Calculated properties

Crystal; Symmetry; Theory; V/N [Å3/atom]; measured
Cs₂CuNbTe₄; Fddd; r2SCAN; 41; -
CaGaTiN₃; Cc; HSE06; 13; -
MoTc6C; P21; r2SCAN; 13; -
Mn5Fe2H12; R3; r2SCAN; 8; -
SnNb₂O₆; Pbcn; r2SCAN; 13; SnNb2O6 (C2/c): volume 12.87 Å³/atom (diffraction)
inverse Heusler Fe₂CoAl; -; r2SCAN; 12; -
Pr₃Os₄Al₁₂; P6₃/mmc; r2SCAN; 17; -
Ge₃SiH₄; P3m1; r2SCAN+rVV10; 17; -